DFT results

DFT-PBEsol predicts that Te (Pm-3m) (at 1.5 GPa) has a volume of 31 Å³ per atom. In the lab, Te (P3121) at ambient pressure shows a volume of 33.99 Å³/atom (diffraction).
DFT-r2SCAN gives rhombohedral Mg$_6$S$_3$Se$_2$Te (R3m, no. 160) a volume of 25 Å³ per atom.
SevenNet-l3i5 (machine-learned potential) gives hexagonal Mg$_3$Y$_3$PtCu$_2$ intermetallic (P-62m, no. 189) (under 8 GPa) (remark: doubtful: it relaxed to a cell whose proportions differ from the given one's by over 8%) a volume of 19 Å³ per atom.
r²SCAN+D3(BJ) predicts that monoclinic WReS$_2$Te$_2$ (Cm, no. 8) has a volume of 22 Å³ per atom.
DFT-r2SCAN predicts that hexagonal MoAu$_5$ intermetallic (P-62m, no. 189) (-1% (0001) biaxial strain) has a volume of 17 Å³ per atom.
Tersoff (force field) predicts that trigonal GeSi$_2$ (P-3m1, no. 164) (+1.2% (0001) biaxial strain) has a volume of 21 Å³ per atom.
PET-MAD-S 1.6 (machine-learned potential) gives orthorhombic Ti$_5$Pt intermetallic (Cmmm, no. 65) a volume of 17 Å³ per atom.
DFT-PBEsol predicts that hexagonal cobalt nickel silicide CoNiSi (P6$_3$/mmc, no. 194) has a volume of 10 Å³ per atom.
DFT-r2SCAN predicts that rhombohedral titanium vanadium chromium carbide TiV$_2$CrC$_4$ (R3m, no. 160) (-0.75% (0001) biaxial strain) has a volume of 9 Å³ per atom.
MACE-MPA-0 (machine-learned potential) predicts that 27H-SiC (P3m1, no. 156) (uniaxial strain ε = +0.5% along [11-20]) has a volume of 11 Å³ per atom. Experimentally, unstrained SiC (51-layer polytype, R3m) has a volume of 10.34 Å³/atom (diffraction).
MACE-MPA-0 (machine-learned potential) gives Y4Sc3GaO12 (P-1) a volume of 12 Å³ per atom.
optB88-vdW gives C4H9N5 (C2/c) (-1.5% biaxial strain in the (001) plane) a volume of 8 Å³ per atom. In the lab, unstrained C4H9N5 (C2/c) shows a volume of 8.69 Å³/atom (150 K, diffraction).